Simulation summary

Task: estimate the SCAN result for a two-dimensional crystal of Ti2MoS6 (remark: doubtful).
Answer: vacuum work function 6.13 eV

Q: What does HSE give for the cubic LaCrF6 (001) surface [Fm-3m] (d_slab = 12.6 Å)?
A: The mean nearest-neighbour (NN) spacing is 1.950 Å, the height difference between the highest and lowest nuclei in the film is 12.17 Å and the minimum nearest-neighbour distance is 1.788 Å.

Q: What does M06-2X give for a tantalum-for-tin substitution in chalcopyrite ZnSnP2 (substitution level 1/8)?
A: The theoretical HOMO-LUMO gap is 3.067 eV, the net spin magnetic moment per cell is 1 μB and the largest local spin magnetic moment μ_spin is 0.692 μB.

Q: What does rVV10 give for Nb substituting for Ta in TaWSSe3 [P-6m2] (1 in 6)?
A: The density of states within about 0.4 eV of the Fermi energy is 0.434 states/eV per atom.

Q: What does PBEsol+D3(BJ) give for the trigonal Zn3S2Se (11-20) surface [P3m1] (d_slab = 7.7 Å)?
A: The electron affinity is 3.72 eV.

Q: What does r²SCAN give for the hexagonal Mg3La3PdIn2 (10-10) surface [P-62m] (d_slab = 19.8 Å)?
A: The density of states within about 0.2 eV of the Fermi energy is 0.983 states/eV per atom.

Task: estimate the r²SCAN result for the monoclinic Ca8PtIn2 (001) surface [C2/m] (d_slab = 13.5 Å).
Answer: vacuum work function 2.93 eV

Task: estimate the GGA-PBEsol result for Fe3NiN [Pm-3m].
Answer: net magnetization 1.50 μ_B/atom
As measured, it has a saturation moment per atom of 1.43 μB (powder).

Task: estimate the mBEEF result for a sheet of TaW2SnS8 [Cm] (1 layer).
Answer: density of states within about 0.2 eV of the Fermi energy 0.330 states/eV per atom

Task: estimate the optPBE-vdW result for Be substituting for Fe in FeCo2Ga [Fm-3m] (1 in 8).
Answer: density of states within about 0.4 eV of the Fermi energy 0.502 states/eV per atom, near-EF spin polarization -4.52 %, net spin magnetic moment per cell 34.14 μB and largest local spin magnetic moment μ_spin 2.694 μB

Q: What does r²SCAN give for a two-dimensional crystal of monoclinic MnNi2S6 [C2/m] (number of layers: 2)?
A: The ionization potential is 5.90 eV.

Q: What does r²SCAN give for hexagonal Ta2Fe3Co [P63/mmc]?
A: The lattice constant a is 4.848 Å, the length of lattice vector c is 7.864 Å, the density is 12.21 g/cm³, the mean nearest-neighbour (NN) spacing is 2.523 Å and the minimum nearest-neighbour distance is 2.388 Å.